Calculations on cubic Ca₈Ir (Fm3̄m) with r²SCAN yield a cell volume per atom of 39.3 Å3/atom.

Calculations on monoclinic AlBi₂ClS₄ (C2/m) with vdW-DF3-opt1 (remark: doubtful: it relaxed to a cell whose proportions differ from the given one's by over 8%) yield a cell volume per atom of 21.8 Å3/atom.

Calculations on cinnabar (HgS) (P3221) (-0.75% biaxial strain in the (11-20) plane) with SevenNet-0+D3(BJ) (machine-learned potential) yield a cell volume per atom of 23.8 Å3/atom. Measurements on unstrained HgS (P3221) find a volume of 23.55 Å³/atom (diffraction).

Calculations on monoclinic GaO₄P (C2/m) with PBEsol yield a cell volume per atom of 11.5 Å3/atom. Measurements on GaO4P (P3121) find a volume of 12.60 Å³/atom (173 K, diffraction).

With WC, we obtain for hexagonal La2O3 (P-3m1) a cell volume per atom of 16.0 Å3/atom. In experiments on La2O3 (Ia-3), the volume is 18.62 Å³/atom (diffraction).

With PBEsol, we obtain for arsenopyrite-type RhSb₂ (+2.4% uniaxial strain along [100]) a cell volume per atom of 21.9 Å3/atom. Experimentally, unstrained RhSb2 (P21/c) has a volume of 21.58 Å³/atom (diffraction).

Calculations on trigonal ordered Sn₀.₃₇₅Ge₀.₂₅Si₀.₃₇₅ (P3m1) (at 1 GPa) with r²SCAN yield a cell volume per atom of 25.5 Å3/atom.

With r²SCAN, we obtain for tetragonal Al₅As₂PSb₂ (I4̄m2) a cell volume per atom of 24.9 Å3/atom.